Calculated properties

[LDA] cubic In3YN4 (space group Pm-3m), neutral yttrium vacancy defect (VY), simulation box of 32 atoms (remark: doubtful): DOS within ~0.4 eV of EF = 0.429 states/eV per atom
[GGA-PBEsol] YScN2 (space group C2/m): separation of the closest pair of atoms = 2.243 Å
[GGA-PBEsol] Cu2InGaO4 (space group P-3m1), (11-20) surface, 4.7 Å film: specific surface energy = 0.95 J m-2
[EAM (force field)] cubic CuFe3 (space group Pm-3m): K0 = 111 GPa
[GGA-PBEsol] tetragonal Al2NiNb (space group I-4m2), (100) surface, d_slab = 9.4 Å: ⟨dNN⟩ = 2.548 Å, film thickness measured between the outermost atomic centers = 7.734 Å, separation of the closest pair of atoms = 2.437 Å
[PET-MAD-S 1.6 (machine-learned potential)] tetragonal Y4P2SeS2 (space group P-42m): polycrystalline shear wave velocity = 1.671 km s⁻¹, ΘD (elastic) = 180.9 K
[PBE+D3(BJ)] beta-Si3N4 (space group P63/m): atomic volume = 10.5 Å3/atom; vs experimental value: volume = 10.40 Å³/atom (295 K, diffraction)
[GGA-PBEsol] triclinic Mo6Ti (space group P-1), neutral molybdenum vacancy defect (VMo) (next to 8 Mo), simulation box of 28 atoms: DOS within ~0.4 eV of EF = 0.757 states/eV per atom
[PBE+D3(BJ)] monoclinic TaHf3SSe7 (space group Cm), 2D form, 1-layer-thick film: work function Φ = 4.97 eV
[GGA-PBEsol] monoclinic ZrHf2GeSi2N8 (space group C2): effective mass of electrons = 0.62 m0
[PET-MAD-S 1.6 (machine-learned potential)] rhombohedral Ga2NP (space group R3m), (11-20) surface, d_slab = 5.3 Å: specific surface energy = 0.79 J m-2
[GGA-PBE] orthorhombic SiGe (space group Pmma), gallium replacing germanium (GaGe) (next to 2 Ge and 2 Si), 1 out of 16: substitution energy = 0.42 eV
[BLYP] rhombohedral NbNaO3 (space group R3c), (11-20) surface, d_slab = 11.0 Å: ionization energy = 6.16 eV
[GGA-PBE] rhombohedral Al4GaP5 (space group R3m): atomic volume = 20.9 Å3/atom
[PET-OMat-S (machine-learned potential)] monoclinic GaCuSSe (space group Cc), iodine replacing sulfur (IS), doped at 1 in 8, biaxially strained by +0.75% in the (001) plane (tetragonal {001}): substitution energy = 1.42 eV
[PET-OMat-S+D3(BJ) (machine-learned potential)] trigonal GaInAs2 (space group P3m1), neutral gallium-on-indium antisite (GaIn), 36-atom cell, μi = μi(pure element): ΔEf = -0.32 eV